formula & symmetry & case & functional & remark & result & experiment \\
\hline
Ag2CuSn & Imm2 & - & PET-OMat-S (machine-learned potential) & - & min. optical phonon freq. at Γ (imag. as negative) 81.03 cm⁻¹ & - \\
Ag3FO4S & P-43m & at 8 GPa & HISS & - & cell volume per atom 13 Å^3/atom & - \\
argutite (GeO2) & - & +1.6% uniaxial strain along [001] & GW (G0W0 from r²SCAN) & - & computed E_g^dir 3.982 eV & unstrained GeO2 (rutile, P42/mnm): band gap 4.68 eV (10 K, optical absorption) \\
BeS2Zn & P-4m2 & - & WC & - & computed band gap 3.0 eV & - \\
AuBaCaGa & R3m & - & PBEsol & - & average DOS within approximately ±0.2 eV of the Fermi level 0.662 states/eV per atom; G_H 11.47 GPa; E_VRH 29.21 GPa; stiffness matrix element C11 64.38 GPa; stiffness matrix element C12 22.28 GPa; stiffness matrix element C13 13.72 GPa & - \\
CsH2I4Rb & I422 & - & MS2 & doubtful: it includes the strain energy of another functional's geometry & formation energy from the elements -0.9 eV per atom & - \\
MoNbW8 & P-1 & -4.5% biaxial strain in the (001) plane & LDA & - & computed band gap 0.0 eV & - \\
Ag9Pt & P4/mmm & - & HSE06 & - & formation energy from the elements 0.0 eV per atom & - \\
In2Al2AsBi3 & P3m1 & - & PBEsol & - & stiffness matrix element C44 16.07 GPa; Voigt-Reuss-Hill Poisson ratio ν_VRH 0.304; longitudinal sound velocity v_l (polycrystalline) 3.313 km/s; shear sound speed (polycrystalline) 1.757 km/s; θ_D from the mean sound velocity 183.4 K & - \\
Ac2Lu2STe5 & Cm & -2.4% biaxial strain in the (010) plane & r2SCAN & - & lattice parameter a 13.62 Å; unit-cell parameter b 4.377 Å; c-axis lattice parameter 10.72 Å; volumetric mass density 7.664 g/cm3; mean nearest-neighbour distance 2.972 Å; min. Te–1NN distance 2.870 Å & - \\
Ga2BP3 & I-4m2 & on the lattice of Al2BP3 & LDA & - & direction-averaged hole mass m_h (harmonic mean) 0.231 m_0 & - \\
ordered Al0.75Ga0.25O & C2 & - & LDA & doubtful & conduction-band effective mass 0.91 m_0 & - \\
MgMoO4Sc & Imma & - & HSE06 & - & average DOS within approximately ±0.4 eV of the Fermi level 0.238 states/eV per atom & - \\
B4BiPSb2 & R3m & - & N12 & - & bulk elastic modulus 107 GPa & - \\
AlIn2NSb2 & P3m1 & at 4 GPa & PBEsol & - & average DOS within approximately ±0.2 eV of the Fermi level 0.226 states/eV per atom; intraband plasma frequency ω_p (isotropic average) 2.440 eV; basal-plane Drude plasma energy ħω_p 2.720 eV; unscreened plasma frequency along c 1.752 eV; direction-averaged ρλ 50.32 10⁻¹⁶ Ω m²; basal-plane resistivity scaling figure of merit (ρ_0λ) 42.02 10⁻¹⁶ Ω m² & - \\
Hf2Mo & P4/mmm & - & r2SCAN & - & cell volume per atom 20 Å^3/atom & - \\